Calculated properties

compound & space group & case & experiment & method & remark & theoretical band gap [eV] \\
\hline
AsRhTe & Pca2$_{1}$, no. 29 & (100) surface plane, film 9.2 angstroms in thickness & - & DFT-HSE06 & - & 0.42 \\
BaCl$_{4}$Sr & R$\bar{3}$m, no. 166 & (11$\bar{2}$0) surface plane, film 7.5 angstroms in thickness & - & PBEsol+D3(BJ) & - & 4.42 \\
Mo$_{4}$TaW$_{2}$ & I4mm, no. 107 & (110) surface plane, film 6.7 angstroms in thickness & - & DFT-r2SCAN & - & 0.00 \\
In2Al6AsPSb6 & Cm & - & - & M06 & - & 1.20 \\
CdMg$_{2}$S$_{4}$Zn & Cm, no. 8 & (010) surface plane, film 8.0 angstroms in thickness & - & DFT-HSE06 & - & 3.79 \\
Ag$_{3}$Au$_{4}$Sn$_{2}$ & C2/m, no. 12 & (100) surface plane, film 13.1 angstroms in thickness & - & DFT-HSE06 & - & 0.00 \\
MnP-type PtSi & - & (110) surface plane, film 4.5 angstroms in thickness & bulk PtSi (B31, Pnma): band gap 0 eV (a metal, no gap) & HISS & - & 0.00 \\
Ga$_{4}$InP$_{4}$Sb & Imm2, no. 44 & - & - & DFT-PBEsol & doubtful: the gap is so narrow that the bands may be crossed or inverted & 0.07 \\
Ni$_{2}$SnTi$_{2}$ & P4$_{2}$/mnm, no. 136 & (100) surface plane, film 6.7 angstroms in thickness & - & DFT-HSE06 & - & 0.00 \\
UWC2 & Pnma & - & - & LDA+SOC & - & 0.00 \\
GeO$_{8}$Ti$_{2}$Zr & Cmm2, no. 35 & - & - & BEEF-vdW & - & 1.75 \\
copper mercury tin telluride (Cu₂HgSnTe₄) & Fmm2 & - & - & HSEsol & - & 0.30 \\
W2AlGe3 & Amm2 & - & - & DFT (LDA) & - & 0.00 \\
HfMgPdZr & P4mm, no. 99 & (110) surface plane, film 9.2 angstroms in thickness & - & HISS & - & 0.00 \\
LaO$_{2}$SbY & I4mm, no. 107 & (100) surface plane, film 7.8 angstroms in thickness & - & DFT-PBEsol & - & 0.00 \\
CdS$_{5}$Zn$_{4}$ & Imm2, no. 44 & (100) surface plane, film 5.8 angstroms in thickness & CdS5Zn4 (alloy, F-43m): band gap 3.25 eV (film, 190 nm, optical absorption) & DFT-HSE06 & - & 3.32 \\
Co$_{6}$FeNiPd & Cm, no. 8 & - & - & DFT-PBEsol & - & 0.00 \\
Al$_{3}$Pd$_{4}$Ti & R$\bar{3}$m, no. 166 & (11$\bar{2}$0) surface plane, film 10.9 angstroms in thickness & - & DFT-HSE06 & - & 0.00 \\
Ru$_{2}$V$_{3}$ & P4/mmm, no. 123 & - & - & vdW-DF3-opt1 & - & 0.00 \\
CsRb4Br5 & Immm & - & - & HSE12s & - & 5.44 \\
CoRuY$_{2}$ & - & (110) film, around 7 angstroms thick, outermost cobalt swapped out for copper & - & DFT-r2SCAN & - & 0.00 \\
GeMgO$_{3}$ & P2$_{1}$/m, no. 11 & sheet, layer count 1 & bulk GeMgO3 (Pbca): optical gap 5.68 eV (polycrystal, 295 K, diffuse reflectance) & PBEsol+D3(BJ) & - & 3.88 \\
Pb$_{2}$SSe$_{7}$Sn$_{6}$ & Cm, no. 8 & - & - & r2SCAN+rVV10 & - & 0.64 \\
Cd$_{5}$OS$_{4}$ & I$\bar{4}$m2, no. 119 & - & - & DFT-HSE06 & - & 1.71 \\